DFT results

Rh5B4 (P6_3/mmc) (uniaxial strain ε = -1% along [11-20]) was studied in r²SCAN, where its atomic volume equals 11 Å³/atom. Experimentally, unstrained Rh5B4 (P63/mmc) has a volume of 10.72 Å³/atom (diffraction). Within r²SCAN, TiHfCN (P4/mmm) (uniaxial strain ε = -0.8% along [001]) is found to have an atomic volume of 11 Å³/atom. Within r²SCAN, La2RuGaO6 (I4/m) is found to have a magnetic moment per atom of 0.1 Bohr magnetons per atom. Within LAK, Cs2CdSeSO6 (R3m) (at 4.5 GPa) is found to have an atomic volume of 17 Å³/atom. ordered Zr0.5Hf0.5O2 (P-4m2) was studied in MACE-MPA-0+D3(BJ) (machine-learned potential), where its atomic volume equals 11 Å³/atom. CoNi2Si6 (P-3m1) (-0.5% biaxial strain in the (0001) plane) was studied in GGA-PBE, where its perpendicular strain ε⊥ along the (0001) normal equals 0.273 %. Sr2GeMnO6 (P-3m1) (under 4.5 GPa pressure) was studied in GGA-PBEsol (remark: not the ground state), where its atomic volume equals 12 Å³/atom. Cu3CSe (Pmmm) was studied in LDA, where its DOS within ~0.2 eV of EF equals 0.653 states/eV per atom. Within SevenNet-0 (machine-learned potential), layered perovskite KLaTiO4 (under biaxial strain of +1.6% in the (001) plane) is found to have a strain-induced change in total energy of 3.322 meV atom⁻¹ and an average in-plane stress (tensile positive) of 2.260 GPa. NiO2 (R-3m) (initial space group C2/m) was studied in PBE+D3(BJ), where its energy difference ΔE with respect to the I4/m phase equals -45.41 meV atom⁻¹. Within vdW-DF, Li2YBiS4 (C2/m) is found to have a computed band gap of 2.2 eV. GeSiS4 (I-4) (+1% biaxial strain in the (001) plane) was studied in SevenNet-l3i5 (machine-learned potential), where its atomic volume equals 25 Å³/atom. Within rSCAN, C15 ZrCo2 (antiferromagnetic order between adjacent (001) planes) is found to have a magnetic moment per atom of 0.0 Bohr magnetons per atom. Ta2AsP (Imm2) (+1% biaxial strain in the (001) plane, other dimensions held) was studied in PET-OMat-S (machine-learned potential), where its strain-induced change in total energy equals 4.799 meV atom⁻¹ and its average in-plane stress (tensile positive) equals 4.488 GPa. 4H-CdI2 (P6_3mc) was studied in GW (G0W0@PBEsol), where its computed lowest direct band-gap energy E_dir equals 3.428 eV. In the lab, it shows a smallest direct gap of 3.8 eV (at an unstated temperature, by optical reflectivity, on a single crystal). Within PET-MAD-S 1.6 (machine-learned potential), BaSrF4 (P4/mmm) (+2% biaxial strain in the (100) plane, other dimensions held) is found to have a strain-induced change in total energy of 6.902 meV atom⁻¹ and an average in-plane stress (tensile positive) of 2.878 GPa.